PET-OMat-S (machine-learned potential) gives PdAu3 (#139) a total-energy difference E − E_Pmm2 of -30.70 meV atom⁻¹.
SCC-DFTB (tight binding) predicts that hexagonal diamond silicon (#194) (+0.75% biaxial strain in the (0001) plane) has a cell volume per atom of 21 Å³ per atom. As measured, unstrained Si (Fd-3m) has a volume of 20.02 Å³/atom (298 K, diffraction).
r²SCAN predicts that Ga2Al3Se8 (C2/m) has a lowest zone-centre optic mode frequency (negative when imaginary) of 69.64 cm^-1.
DD-RSH-CAM predicts that Zn6S2TeSe3 (#1) (+0.75% uniaxial strain along [001]) has a theoretical VBM–CBM gap of 2.9 eV.
r²SCAN predicts that Li3TaS3Te (R3m) has a ρ of 2.985 g/cm3, a mean nearest-neighbour (NN) spacing of 2.389 Å, an a-axis lattice constant of 9.034 Å, a c-axis length of 10.05 Å and an average of the 3 shortest interatomic distances from the Ta site of 2.270 Å.
HSE06+D3 predicts that AgC2N3 (Cmcm) has a cell volume per atom of 15 Å³ per atom. When AgC2N3 (Pnma) is measured, the volume is 14.53 Å³/atom (diffraction).
r²SCAN+rVV10 predicts that Pt7Ni2 (#162) has an electronic DOS in a window of about ±0.2 eV centered on the Fermi energy of 0.872 states/eV per atom, a degree of spin polarisation around EF of -27.89 % and a maximum site-projected spin moment of 1.216 Bohr magnetons.
HSE predicts that LiCa4B3N6 (#229) has a theoretical minimum direct band gap of 4.173 eV.
GGA-PBEsol predicts that WNb2C3 (#8) has an electronic DOS in a window of about ±0.2 eV centered on the Fermi energy of 0.632 states/eV per atom, a G_VRH of 165.2 GPa, an isotropic Young's modulus in the Voigt–Reuss–Hill (VRH) scheme of 423.1 GPa, an orientationally averaged unscreened plasma frequency of 4.465 eV, a (ρλ)_avg over directions of 9.703 10⁻¹⁶ Ω m² and a Poisson's ratio (Voigt–Reuss–Hill average) of 0.280.
HSE predicts that In5P2As3 (#8) (at 3 GPa) has a theoretical VBM–CBM gap of 1.0 eV. Experimentally, In5P2As3 (alloy, F-43m) has a band gap of 0.79 eV (film, 77 K, photoluminescence).
GGA-PBEsol predicts that Mg6CdZnTe8 (#123) has a lowest zone-centre optic mode frequency (negative when imaginary) of -43.44 cm^-1.
PET-OMAD-S (machine-learned potential) predicts that Ca2SnSe3 (#164) has an elastic constant C44 of 42.14 GPa, a Poisson's ratio (Voigt–Reuss–Hill average) of 0.253, a longitudinal wave speed cL in a polycrystal of 4.417 km/s, a speed of sound (shear waves, polycrystal) of 2.540 km/s and a θD from elastic constants of 283.7 K.
GGA-PBEsol gives GdCuO2 (#166) an a-axis lattice constant of 3.590 Å, a c-axis length of 16.88 Å, a ρ of 6.686 g/cm3, a mean nearest-neighbour (NN) spacing of 1.923 Å and a mean Cu–neighbor distance (2 nearest neighbors) of 1.795 Å.
MACE-MPA-0 (machine-learned potential) predicts that SrScSb (#139) has a cell volume per atom of 30 Å³ per atom.
vdW-DF3-opt2 predicts that rock-salt indium arsenide (#225) (+1% biaxial strain in the (001) plane) has an electronic DOS in a window of about ±0.2 eV centered on the Fermi energy of 0.606 states/eV per atom, a mean Fermi velocity ⟨vF⟩ of 8.176 10⁵ m/s, a total energy per atom referenced to zero strain of 1.980 meV atom⁻¹ and an average in-plane normal stress (+ tensile, − compressive) of 1.433 GPa.
GGA-PBEsol gives Ca2MgO3 (P-3m1) a θD from elastic constants of 691.9 K.
GGA-PBEsol predicts that Cu2NiIn (P4/mmm) has a lowest zone-centre optic mode frequency (negative when imaginary) of 122.3 cm^-1.
MACE-MPA-0 (machine-learned potential) predicts that CdMnTe2 (#25) (on the lattice of CdZnTe2) (remark: without LO-TO splitting) has a highest phonon wavenumber at q = 0 (without LO–TO splitting) of 183 cm^-1.
r²SCAN predicts that arsenopyrite-type iridium pernitride (+1.2% biaxial strain in the (010) plane) has a lowest zone-centre optic mode frequency (negative when imaginary) of 171.5 cm^-1.
optB88-vdW predicts that HgCd4SSe4 (R3m) has a heat of formation of -0.6 eV/atom.
GGA-PBEsol predicts that In3AlO6 (#148) has a cell volume per atom of 12 Å³ per atom.
r²SCAN gives ScInN (#166) a cell volume per atom of 20 Å³ per atom.
HSE predicts that KAgAcScSe4 (#10) has a me* of 0.52 m_0.
HSE predicts that InGeGaTe3 (#107) (+2% biaxial strain in the (100) plane) has a theoretical VBM–CBM gap of 0.0 eV.
r²SCAN predicts that V3In (#123) has a theoretical VBM–CBM gap of 0.0 eV. When V3In (phase not stated) is measured, the band gap is 0 eV (a metal, no gap).
r²SCAN+D4 gives Na4SiCN4 (#12) a theoretical VBM–CBM gap of 1.4 eV.
r²SCAN gives BeMg3S2Te2 (R3m) a me* of 0.27 m_0.
r²SCAN gives Sc7AlN8 (I4/mmm) a heat of formation of -2.0 eV/atom.
mBEEF gives Zr2AlO (P63/mmc) an electronic DOS in a window of about ±0.2 eV centered on the Fermi energy of 0.587 states/eV per atom.
r²SCAN predicts that BeMg3Se4 (#160) has a theoretical minimum direct band gap of 3.278 eV.
LDA predicts that CaLaSe2 (P4/mmm) has a lowest zone-centre optic mode frequency (negative when imaginary) of 80.05 cm^-1.
HSE12 predicts that Hf3WO8 (#71) (remark: doubtful) has a theoretical VBM–CBM gap of 1.4 eV.